PtSn4-type IrSn4, (001) surface, 6.3 Å film; rev-vdW-DF2; electron work function 4.26 eV
AlB3P2As2 (space group R3m, #160), (11-20) surface, 3.4 Å film; LDA; average nearest-neighbour interatomic distance 1.938 Å; slab thickness d between the centres of the outermost atoms 2.708 Å; smallest interatomic separation 1.822 Å
α-sodium disulfide (space group P-62m, #189), (10-10) surface, 17.6 Å film; GGA-PBE; ionisation energy 3.60 eV
theta-aluminum oxide, neutral missing O atom (site 1 of 3), 30-atom cell, Al-rich; GGA-PBEsol; E_f 1.42 eV
Cu2Sb (space group P4/nmm), (001) surface, 6.2 Å film; LDA; electron work function 5.07 eV
GeSiN2O (space group Cc, #9); GGA-PBE; unit cell dimension a 9.211 Å; unit-cell parameter b 5.685 Å; c-axis length 5.032 Å; volumetric mass density 3.649 g/cm³; average nearest-neighbour interatomic distance 1.708 Å; β angle of the conventional unit cell 90.72 deg
Sc2Au2SnGe (space group P-4m2, #115), neutral missing Sc atom (site 1 of 2), 24-atom cell, from the pure elements; rev-vdW-DF2 (remark: doubtful: it includes the strain energy of another functional's geometry); E_f 3.27 eV
PbSn4Se5 (space group I4/mmm, #139), (110) surface, 6.0 Å film; SevenNet-l3i5 (machine-learned potential); surface energy σ 0.08 J m-2
KF (space group Fm-3m); PBE0; calculated VBM–CBM gap 9.01 eV; vs measured: band gap 10.8 eV (rock salt, mostly low-temperature values)
SnSSe, sheet; GGA-PBE; unit cell dimension a 3.784 Å; average nearest-neighbour interatomic distance 2.657 Å; vertical distance between the top and bottom atoms 3.075 Å; average bond length from Se to its 3 closest atoms 2.718 Å
WSiC2 (space group P6_3mc, #186), neutral antisite W on the Si sublattice, 32-atom cell; GGA-PBE; density of states within about 0.4 eV of the Fermi energy 0.411 states/eV per atom
Li4ZrTiO6 (space group C2, #5), Li-site Mg (site 4 of 4), 25% Mg; GGA-PBE; calculated widest gap in the density of states around EF 3.423 eV; calculated energy separation between the highest filled and lowest empty states 0.000 eV
TiO2-II (space group Pbcn), (001) surface, 4.9 Å film; GGA-PBEsol; average nearest-neighbour interatomic distance 1.802 Å; slab thickness d between the centres of the outermost atoms 3.975 Å; smallest interatomic separation 1.796 Å
NbWS3Se (space group P3m1), neutral S-on-W antisite, 24-atom cell, from the pure elements; rev-vdW-DF2; E_f 4.56 eV
Bi2OS2 (space group P4/nmm); rev-vdW-DF2; calculated VBM–CBM gap 0.91 eV; vs measured: band gap 0.99 eV (tetragonal layered, CeOBiS2 type, powder, diffuse reflectance)
nickel monoaluminide, (11-20) thin film, about 8 Å thick ({110} on the underlying cubic axes), with Sn for the outermost Al; rev-vdW-DF2; density of states within about 0.2 eV of the Fermi energy 0.699 states/eV per atom
WMoS2Te2 (space group P3m1, #156), W-site Nb, 1 in 4; rev-vdW-DF2; substitution energy E_sub -1.23 eV
Bi2SbGaTe6 (space group Cm), sheet, 1 layer; rev-vdW-DF2; formation energy per atom -0.09 eV per atom
In3Ga2As4Sb (space group Imm2), (100) surface, 6.4 Å film; GGA-PBEsol; ionisation energy 4.74 eV
InGaAsSb (space group P3m1, #156), neutral antisite Ga on the Sb sublattice, 36-atom cell, from the pure elements; GGA-PBE (remark: doubtful: it includes the strain energy of another functional's geometry); E_f 0.95 eV
RuCo2, (100) thin film, about 9 Å thick ({10-12} on the underlying hexagonal axes), with Rh for the outermost Co; LDA; magnetic moment per atom 0.70 Bohr magnetons per atom
In (space group Im-3m); GGA-PBEsol (remark: doubtful); density of states within about 0.4 eV of the Fermi energy 0.493 states/eV per atom
Si7C (space group P-43m, #215), neutral antisite C on the Si sublattice (next to 4 Si), 32-atom cell; GGA-PBE; mean outward relaxation of the nearest neighbours around the defect -0.323 Å; maximum atomic displacement in the host lattice 0.327 Å
Ag3Sb (space group Pmmn, #59), (100) surface, 9.8 Å film; GGA-PBE; surface energy σ 0.47 J m-2
zincblende cadmium telluride, Te-site Cl, 1 in 16; GGA-PBE; calculated widest gap in the density of states around EF 0.535 eV; calculated energy separation between the highest filled and lowest empty states 0.000 eV; vs measured: undoped CdTe (cubic, F-43m): band gap 1.45 eV
ZrNiSi2 (space group Pmn21); GGA-PBE (remark: doubtful: it includes the strain energy of another functional's geometry); formation energy per atom -0.64 eV per atom
KLiMnO2 (space group C2/m), neutral Li vacancy, 30-atom cell; RPBE; net μ_spin per cell 29 μ_B; max. atomic spin moment ms 4.195 μ_B
LaAu (space group Cmcm, #63), (010) surface, 11.4 Å film; r²SCAN; electron work function 2.76 eV
ordered Sn0.75Ge0.25S2 (space group P2/m, #10); r2SCAN+D3(BJ); volume 22.2 Å3/atom
RbNaHI (space group P4mm), (110) surface, 6.1 Å film; PBE+D3(BJ); electron affinity (EA) 1.39 eV
α-GeSe (space group Pnma), sheet, 1 layer; HSE06@PBE; calculated VBM–CBM gap 1.51 eV; vs measured: GeSe (Pnma): band gap 1.26 eV (nanostructure, 4 layers, diffuse reflectance)
aluminum nitride, (001) thin film, about 10 Å thick, with In for the outermost Al; PBE0@PBE; calculated lowest direct band-gap energy E_dir 3.133 eV